Task: estimate the r2SCANh result for a neutral native S interstitial (S(i)) in Sb2STe2 (Cm) (30-atom supercell) (remark: doubtful).
Answer: theoretical widest gap near the Fermi level 0.228 eV and theoretical gap between filled and empty levels 0.228 eV

Q: What does B3LYP give for Ba2AlNbO6 (P4/mmm)?
A: The theoretical widest gap near the Fermi level is 1.964 eV and the theoretical gap between filled and empty levels is 1.964 eV.

As measured, undoped SiO2 (amorphous, fused silica) has a band gap of 9.0 eV (298 K).
Task: estimate the hybrid DFT (HSE06) result for B substituting for Si (site 3 of 4) in SiO2 (P21/c) (1 in 16).
Answer: theoretical widest gap near the Fermi level 5.623 eV, theoretical gap between filled and empty levels 1.772 eV, net spin moment of the cell 1 μB and largest spin moment on one atom 0.375 μB

Q: What does DD-r2SCANH give for Sc5InN6 (Pmmm)?
A: The theoretical widest gap near the Fermi level is 1.541 eV and the theoretical gap between filled and empty levels is 1.541 eV.

When undoped Cu2ZnSiSe4 (wurtz-stannite, Pmn21) is measured, the band gap is 2.2 eV (indirect, E parallel to c, extrapolated to 0 K).
Task: estimate the hybrid DFT (HSE06) result for Bi substituting for Si (Bi(Si)) in orthorhombic Cu2ZnSiSe4 (1 of 4 replaced).
Answer: theoretical widest gap near the Fermi level 1.150 eV, theoretical gap between filled and empty levels 0.369 eV, net spin moment of the cell 1 μB and largest spin moment on one atom 0.139 μB

Q: What does hybrid DFT (HSE06) give for Bi substituting for Ca (Bi(Ca)) (12-fold site) in Ca2AsH (Cmcm) (1 of 16 replaced)?
A: The theoretical widest gap near the Fermi level is 1.505 eV and the theoretical gap between filled and empty levels is 0.000 eV.

Q: What does GAM give for trirutile NiTa2O6 (remark: doubtful)?
A: The theoretical widest gap near the Fermi level is 0.757 eV.

Q: What does DFT (r2SCAN) give for As substituting for Al (As(Al)) (next to 3 C) in Al6C3N2 (R-3m) (1 of 18 replaced) (remark: doubtful: the moment doesn't fit the electron count, so bands are partly filled on this k-mesh)?
A: The theoretical widest gap near the Fermi level is 1.709 eV and the theoretical gap between filled and empty levels is 0.000 eV.

Q: What does DFT (r2SCAN) give for a free-standing 2D crystal of CdCl2?
A: The theoretical widest gap near the Fermi level is 4.655 eV and the theoretical gap between filled and empty levels is 4.655 eV.

Q: What does DFT (r2SCAN) give for Sr2PrSbO6 (P21/c)?
A: The theoretical widest gap near the Fermi level is 2.433 eV and the theoretical gap between filled and empty levels is 1.178 eV.

Task: estimate the DFT-PBEsol result for Ba2GeO2Te2 (P21/m).
Answer: theoretical widest gap near the Fermi level 0.690 eV and theoretical gap between filled and empty levels 0.690 eV

Task: estimate the evGW0@r2SCAN result for stannite-type Cu2CdSiTe4.
Answer: theoretical widest gap near the Fermi level 0.864 eV and theoretical gap between filled and empty levels 0.864 eV

Task: estimate the hybrid DFT (HSE06) result for Sn substituting for In (next to 4 P) in In2Al5P4Sb3 (Cm) (16.7% Sn).
Answer: theoretical widest gap near the Fermi level 0.613 eV and theoretical gap between filled and empty levels 0.000 eV

Task: estimate the DD-r2SCANH result for KMgAgSe2 (C2/m).
Answer: theoretical widest gap near the Fermi level 3.422 eV and theoretical gap between filled and empty levels 3.422 eV

Experimentally, RbZn2BO3Br2 (R32) has an optical gap of 5.79 eV (UV absorption edge).
Task: estimate the r2SCAN0 result for RbZn2BO3Br2 (R32).
Answer: theoretical widest gap near the Fermi level 6.386 eV and theoretical gap between filled and empty levels 6.386 eV

Task: estimate the PBE0 result for ZrGeO4 (I41/a).
Answer: theoretical widest gap near the Fermi level 6.535 eV and theoretical gap between filled and empty levels 6.535 eV

Q: What does HSEsol give for a free-standing 2D crystal of LaHI2?
A: The theoretical widest gap near the Fermi level is 4.144 eV and the theoretical gap between filled and empty levels is 4.144 eV.

Task: estimate the r2SCAN+D3(BJ) result for ZnSiO3 (Pnma).
Answer: theoretical widest gap near the Fermi level 4.754 eV and theoretical gap between filled and empty levels 4.754 eV

Task: estimate the HISS result for Ge substituting for Nb (Ge(Nb)) in NbAsO5 (P4/n) (1 of 8 replaced) (remark: doubtful: the run may have ended in a false, metastable or unconverged electronic or spin state).
Answer: theoretical widest gap near the Fermi level 3.721 eV and theoretical gap between filled and empty levels 0.000 eV

Q: What does hybrid DFT (HSE06) give for Fr2Ag2HfSe4 (C2)?
A: The theoretical widest gap near the Fermi level is 2.569 eV and the theoretical gap between filled and empty levels is 2.569 eV.

Task: estimate the PBE0 result for LaTeO4F (C2/m).
Answer: theoretical widest gap near the Fermi level 5.915 eV and theoretical gap between filled and empty levels 5.915 eV

Experiment gives Ga2Te3 (F-43m) a band gap of 1.1 eV (298 K).
Q: What does evGW0@r2SCAN give for Ga2Te3 (I41md)?
A: The theoretical widest gap near the Fermi level is 1.995 eV and the theoretical gap between filled and empty levels is 1.995 eV.

When undoped FeIn2S4 (alloy, Fd-3m) is measured, the band gap is 1.45 eV (80 K, optical transmission).
Task: estimate the r2SCAN+rVV10 result for a neutral native S interstitial (S(i)) in FeIn2S4 (I-42m) (35-atom supercell).
Answer: theoretical widest gap near the Fermi level 0.276 eV and theoretical gap between filled and empty levels 0.104 eV

Q: What does hybrid DFT (HSE06) give for In2GaAl3N6 (Pm)?
A: The theoretical widest gap near the Fermi level is 2.594 eV and the theoretical gap between filled and empty levels is 2.594 eV.

In the lab, undoped CaAlSiN3 (alloy, Cmc21) shows a band gap of 5.0 eV.
Task: estimate the DFT (r2SCAN) result for neutral interstitial He (He(i)) in CaAlSiN3 (P21) (36-atom supercell) (remark: doubtful: the cell isn't fully relaxed).
Answer: theoretical widest gap near the Fermi level 3.883 eV and theoretical gap between filled and empty levels 3.883 eV

Q: What does DFT (LDA) give for N substituting for C (N(C)) (next to 3 Si) in SnSi6C7 (R3) (7.14% N substitution)?
A: The theoretical widest gap near the Fermi level is 1.538 eV and the theoretical gap between filled and empty levels is 0.000 eV.

Q: What does rVV10 give for WCl4 (C2/m)?
A: The theoretical widest gap near the Fermi level is 0.840 eV and the theoretical gap between filled and empty levels is 0.098 eV.

Measurements on undoped KF (Fm-3m) find a band gap of 11.0 eV.
Q: What does hybrid DFT (HSE06) give for Br substituting for F (Br(F)) in KF (Pm-3m) (1 of 16 replaced)?
A: The theoretical widest gap near the Fermi level is 7.406 eV and the theoretical gap between filled and empty levels is 7.406 eV.

Task: estimate the HISS result for Mn substituting for Ti (Mn(Ti)) in ilmenite NiTiO3 (25% Mn substitution) (remark: not the ground state).
Answer: theoretical widest gap near the Fermi level 4.125 eV, theoretical gap between filled and empty levels 4.125 eV, net spin moment of the cell 11 μB and largest spin moment on one atom 2.839 μB

When undoped Zn2TiO4 (cubic inverse spinel, Fd-3m) is measured, the optical gap is 3.56 eV (direct Tauc plot, phase assigned within multiphase powder, diffuse reflectance Tauc plot).
Q: What does r2SCAN+D3(BJ)-ATM give for B substituting for Zn (4-fold site) in Zn2TiO4 (P4322) (1 in 8)?
A: The theoretical widest gap near the Fermi level is 2.231 eV and the theoretical gap between filled and empty levels is 0.000 eV.

Q: What does DFT (r2SCAN) give for KNaLi2S2 (P4mm)?
A: The theoretical widest gap near the Fermi level is 3.365 eV and the theoretical gap between filled and empty levels is 3.365 eV.

Q: What does HSE06+D3(BJ) give for Pt2S3Se (Pm)?
A: The theoretical widest gap near the Fermi level is 0.846 eV and the theoretical gap between filled and empty levels is 0.846 eV.